DFT results

In2GaAl3P2N4 (space group P1) | GGA-PBE | volume per atom: 15.2 A^3/atom
YAP (YAlO3) | optB88-vdW | volume per atom: 10.5 A^3/atom [measured: YAlO3 (P63/mmc): volume = 12.34 Å³/atom (diffraction)]